According to rVV10, ordered PtGe₀.₅Si₀.₅ [No. 26] (-1.6% uniaxial strain along [100]) has a density of states within about 0.2 eV of the Fermi level of 0.238 states/eV per atom.
At the EAM (force field) level, Al₂CuTi [No. 160] shows a volume of 15.9 Å³ per atom.
At the AM05 level, Al₃P₂As [No. 44] (+2% uniaxial strain along [001]) shows a volume of 21.5 Å³ per atom.
According to DFT (PBEsol), LaAs₃O₈ [No. 8] has an energy of formation of -1.65 eV per atom.
According to DFT (r2SCAN), MgGdGa [P-62m] has a net moment of 2.36 μB per atom.
According to PBE+D3(BJ), 1T-hafnium diselenide [No. 164] (+2.4% shear strain between [11-20] and [0001]) (remark: doubtful: the gap is so narrow that the bands may be inverted) has a mean electron mass of 0.39 electron masses.
At the DFT (LDA) level, ordered AlAs₀.₅Sb₀.₅ [No. 160] (-0.75% biaxial strain in the (0001) plane) shows a strain normal to the (0001) plane of 0.419 %.
According to DFT (PBE), wurtzite CuCl [P63mc] (-0.5% biaxial strain in the (0001) plane) has an energy relative to the unstrained cell of 0.285 meV/atom and a mean in-plane stress, positive in tension of -0.303 GPa.
According to rigid-ion Morse (force field), α-LiAlO2 [R-3m] has a volume of 7.9 Å³ per atom. Experiment gives LiAlO2 (P41212) a volume of 10.43 Å³/atom (345 K, diffraction).
At the bond-order (force field) level, ZnCd₂Te₃ [No. 8] (Cm order) shows a transverse speed of sound in a polycrystal of 1.776 km/s and an elastic Debye temperature of 186.8 K.
At the DFT (PBE) level, ordered Sn₁.₅Ge₀.₅SiN₄ [No. 6] (-1% biaxial strain in the (001) plane) shows a mean electron mass of 0.23 electron masses.
According to PET-MAD-S 1.6 (machine-learned potential), ordered In₀.₄Al₀.₆P₀.₈As₀.₂ [No. 160] has a volume of 23.0 Å³ per atom.
At the DFT (PBEsol) level, rocksalt calcium selenide shows a calculated band gap of 1.88 eV. Experiment gives it a band gap of 3.85 eV.
At the DFT (r2SCAN) level, ordered Ti₀.₅Zr₀.₅O₂ [No. 31] shows a calculated band gap of 2.56 eV. In the lab, Ti0.5Zr0.5O2 (alloy, Pbcn) shows a band gap of 3.65 eV (diffuse reflectance at room temperature).
According to DFT (PBE), ordered Hf₀.₅Zr₀.₅O₂ [No. 50] has a longest distance from Zr to its first shell of neighbours of 2.078 Å.
According to PBE+U, NiV₃Fe₂O₈ [No. 8] has a net moment of 0.07 μB per atom.
At the MACE-MPA-0 (machine-learned potential) level, Ru₂Ba₃O₇ [No. 139] (-1% uniaxial strain along [001]) shows an energy relative to the unstrained cell of 0.586 meV/atom and a uniaxial stress, positive in tension of -1.274 GPa.
According to DFT (PBE), Ni₄PtCoFe₄ [No. 6] (+3% biaxial strain in the (001) plane) has a density of states within about 0.2 eV of the Fermi level of 0.910 states/eV per atom, a spin polarisation near the Fermi level of -61.08 %, a largest spin moment on one atom of 2.867 μB and a mean in-plane stress, positive in tension of 9.615 GPa.
At the DFT (PBE) level, MnLi₂Cl₄ [No. 69] (+3% biaxial strain in the (001) plane) shows a net moment of 0.00 μB per atom.
At the DFT (PBEsol) level, rocksalt tantalum monocarbide [No. 225] (+0.75% uniaxial strain along [111]) shows a lattice constant a of 4.448 Å, a density of 14.56 g/cm³, a mean distance to the nearest neighbour of 2.224 Å, a shortest distance from C to its first shell of neighbours of 2.224 Å, a longest distance from C to its first shell of neighbours of 2.224 Å and a mean transverse strain of -0.217 %. As measured, unstrained TaC (Fm-3m) has a = 4.456 Å. As measured, unstrained TaC (face-centred cubic, Fm-3m) has a density of 14.3 g/cm³.
According to HSE06@PBE, KGaGeO4 [P63] has a calculated band gap of 5.01 eV.
According to r²SCAN+rVV10, Bi₇AsS₄ [No. 156] (remark: doubtful: it includes the strain energy of another functional's geometry) has an energy of formation of -0.18 eV per atom.
According to MACE-MPA-0 (machine-learned potential), Li₆CO [No. 187] (remark: without LO-TO splitting) has a top optical phonon of 601 cm⁻¹.
At the DFT (LDA) level, Ti₃Na₂Cl₈ [No. 166] shows a density of states within about 0.4 eV of the Fermi level of 0.707 states/eV per atom, a spin polarisation near the Fermi level of 69.15 % and a largest spin moment on one atom of 1.556 μB.
According to HSE06@PBE, SnZrPb₂O₆ [No. 225] (at 5 GPa) has a calculated smallest direct gap of 3.670 eV.
According to optB88-vdW, VWO₄ [No. 119] has a density of states within about 0.2 eV of the Fermi level of 0.510 states/eV per atom, a spin polarisation near the Fermi level of 74.38 % and a largest spin moment on one atom of 2.008 μB.
According to DFT (PBEsol), Mn₂ZnSe₄ [No. 227] has a density of states within about 0.4 eV of the Fermi level of 0.464 states/eV per atom, a spin polarisation near the Fermi level of 51.32 % and a largest spin moment on one atom of 3.658 μB.
At the DFT (PBE) level, Pb₂AsVO₆ [No. 25] shows a volume of 15.0 Å³ per atom.
At the DFT (LDA) level, B1 indium(III) nitride shows a volume of 12.4 Å³ per atom. In the lab, InN (P63mc) shows a volume of 15.39 Å³/atom (diffraction).
According to PW91, ScGa₃O₆ [No. 146] has a calculated smallest direct gap of 3.200 eV.
According to DFT (r2SCAN), ordered In₀.₅Ga₀.₅Te [No. 23] (at 3 GPa) has a longest distance from Ga to its first shell of neighbours of 3.505 Å and a change in volume of -9.498 %.
According to DFT (PBE), indium(III) fluoride [No. 167] has a lowest optical phonon at the zone centre (negative if imaginary) of 95.40 cm⁻¹, a mean electronic relative permittivity of 2.272, a long-wavelength refractive index (mean over directions) of 1.507 and a birefringence (extraordinary less ordinary index) of 0.012. Experiment gives InF3 (R-3c) a refractive index of 1.453 (at 589 nm, only one index listed).